DFT results

- Sc₁₁Ti₁₃N₂₂ in C2/m, No. 12: r2SCAN meta-GGA bulk modulus 227 GPa
- ZnBe₂S₃ in Imm2, No. 44: r²SCAN+rVV10 volume 15.9 Å³/atom
- La₅Ni₂Si₃ in P6₃/m, No. 176: r2SCAN meta-GGA formation energy -0.65 eV/atom
- NiPdSi2 in P21/m, (110) surface, no spin: r2SCAN meta-GGA work function 4.65 eV
- Zr₂TiNi₂ in Pnnm, No. 58: r2SCAN meta-GGA volume 16.8 Å³/atom
- Hf₂CSb₂ in P-3m1, No. 164: r2SCAN meta-GGA bulk modulus 49 GPa
- hexagonal MnAs: r2SCAN meta-GGA formation energy -0.45 eV/atom; vs experiment: formation enthalpy = -59.9 kJ/mol (powder)
- Zn₃Al₆SiP₄Se₈ in P2, No. 3: r2SCAN meta-GGA bulk modulus 58 GPa